First-principles data

LDA predicts that ZnAl2O4 spinel in Fd-3m (remark: doubtful: it includes the strain energy of another functional's geometry) has a ΔEf of -2.99 eV per atom. When it is measured, the formation enthalpy is -2067 kJ/mol (cubic). rev-vdW-DF2 gives hexagonal FeTe in P63/mmc a ΔEf of 0.03 eV per atom. WC predicts that ordered LuGa₀.₅Al₀.₅O₃ in Cm (remark: doubtful: it includes the strain energy of another functional's geometry) has a ΔEf of -2.89 eV per atom. LDA gives AuInAsCl in P3m1 a ΔEf of -0.11 eV per atom. PET-OMat-S (machine-learned potential) gives HfZrTiTe₆ in P3m1 (remark: doubtful: it includes the strain energy of another functional's geometry) a ΔEf of -0.78 eV per atom. rSCAN predicts that InVO4 in I41/a (remark: doubtful: it includes the strain energy of another functional's geometry) has a ΔEf of -2.25 eV per atom. WC gives Li2TaNbO6 in Fm-3m (remark: doubtful: it includes the strain energy of another functional's geometry) a ΔEf of -2.55 eV per atom. PET-OMat-S (machine-learned potential) gives WCrSb2Cl2 in P-6m2 (remark: doubtful: it includes the strain energy of another functional's geometry) a ΔEf of -0.18 eV per atom. SCAN predicts that Pb₂TiSnO₆ in P4/mmm (remark: doubtful: it includes the strain energy of another functional's geometry) has a ΔEf of -2.04 eV per atom. GGA-PBE gives ordered In₀.₅Al₀.₅AsN₂ in P3m1 a ΔEf of 0.28 eV per atom. r²SCAN gives Ge₂Bi₂Te₅ in Cm (remark: doubtful: it includes the strain energy of another functional's geometry) a ΔEf of -0.09 eV per atom. When Ge2Bi2Te5 (P-3m1) is measured, the formation enthalpy is -210 kJ/mol, or -0.2418 eV/atom (powder, 298 K, EMF of concentration cells). PET-OMat-S (machine-learned potential) predicts that Pt₃RhAl₄ in R3 has a ΔEf of -1.03 eV per atom. RPBE predicts that PbSnCdSe3 in I4mm (remark: doubtful: it includes the strain energy of another functional's geometry) has a ΔEf of -0.45 eV per atom. GGA-PBE gives HfWSe5 in I4mm a ΔEf of -0.24 eV per atom. GGA-PBEsol gives HfMoN₂ in P3̄m1 (remark: doubtful: it includes the strain energy of another functional's geometry) a ΔEf of -1.08 eV per atom. PET-OMat-S (machine-learned potential) gives PdCoGeSi in Pm a ΔEf of -0.42 eV per atom.